r2SCAN+D3(BJ) predicts that PtTi2Se6 in No. 12 (at 6 GPa) has a unit cell dimension a of 15.06 Å, a b lattice parameter of 3.522 Å, a cell length c of 7.030 Å, a density of 7.094 g/cm^3, an average nearest-neighbour interatomic distance of 2.502 Å and a minimum first-shell coordination distance d_min of Se of 2.494 Å.
PBEsol predicts that alpha-copper(I) gallium oxide has a CBM effective mass of 0.47 m0.
TASK predicts that CsFeSb in P4/nmm has a magnetization M of 0.00 Bohr magnetons per atom.
LDA gives defect chalcopyrite mercury selenogallate (+3% uniaxial strain along [001]) a CBM effective mass of 0.10 m0.
r2SCAN gives NbIr in P4/mmm an electronic density of states near the Fermi level (within about 0.2 eV) of 0.756 states/eV per atom, a mean Fermi velocity ⟨vF⟩ of 6.541 10⁵ m/s, a GH of 109.2 GPa, a Young's modulus E in the Hill approximation of 289.5 GPa, a single-crystal elastic constant C11 of 449.1 GPa and a single-crystal elastic constant C12 of 154.9 GPa. Experiment gives NbIr (P4/mmm) a Young's modulus of 268 GPa (L1_0).
r2SCAN predicts that Ta2HfGe2 in No. 127 (+1% uniaxial strain along [110]) has a mean atomic volume of 17.2 Å³/atom.
WC predicts that PbGe3 in No. 115 (+1% biaxial strain in the (110) plane, other dimensions held) has an electronic density of states near the Fermi level (within about 0.2 eV) of 0.129 states/eV per atom.
SevenNet-0+D3(BJ) (machine-learned potential) gives ScInGaAlSe6 in R3 a formation enthalpy of -0.84 eV atom⁻¹.
LDA (VWN) predicts that manganese aluminium boride MAB phase (+2.4% biaxial strain in the (100) plane) has an electronic density of states near the Fermi level (within about 0.2 eV) of 0.602 states/eV per atom, a spin polarisation near the Fermi level of 32.56 % and a highest spin magnetic moment among all atomic sites of 0.449 μ_B. In experiments on unstrained Mn2AlB2 (Cmmm), the ordered moment is 0.71 μB (for Mn, 1.6 K, neutron powder diffraction).
r2SCAN+D3(BJ) predicts that ZrTeSe in No. 164 (on the lattice of PdTeSe) has an average nearest-neighbour interatomic distance of 2.661 Å and an average nearest-neighbor distance at the 6-coordinate Zr site of 2.681 Å.
r2SCAN+D4 predicts that Ga4AlNP4 in No. 160 has a calculated band-gap energy of 0.57 eV.
HSE06 predicts that C5H12Cl2N2Pd in P212121 (at 3 GPa) has a calculated band-gap energy of 3.72 eV.